As measured, Cu3N (cubic anti-ReO3, Pm-3m) has a highest zone-centre phonon of 629.1 cm⁻¹ (film, FTIR reflectivity and transmissivity). PBEsol gives Cu3N in P6322 (remark: without LO-TO splitting) a highest zone-center phonon of 523 cm-1.
LDA predicts that CaF2-type nickel disilicide (remark: without LO-TO splitting) has a highest zone-center phonon of 336 cm-1.
PBEsol gives MnBaP in P4/nmm (remark: without LO-TO splitting) a highest zone-center phonon of 390 cm-1.
AM05 gives SnCuTi$_{2}$ in P4/mmm (remark: without LO-TO splitting) a highest zone-center phonon of 306 cm-1.
PET-OMat-S (machine-learned potential) predicts that PbZnS2 in R-3m (remark: without LO-TO splitting) has a highest zone-center phonon of 254 cm-1.
PBEsol predicts that fluorite-type platinum dialuminide (uniaxial ε_[111] = +2.4%, ε$_{⊥}$ = 0) (remark: without LO-TO splitting) has a highest zone-center phonon of 286 cm-1.
r²SCAN gives MgPb2S2Se in I4/mmm (at 2 GPa) (remark: without LO-TO splitting) a highest zone-center phonon of 292 cm-1.
MEAM (force field) predicts that alpha-titanium (-0.5% uniaxial strain parallel to [11$\bar{2}$0]) (remark: without LO-TO splitting) has a highest zone-center phonon of 257 cm-1.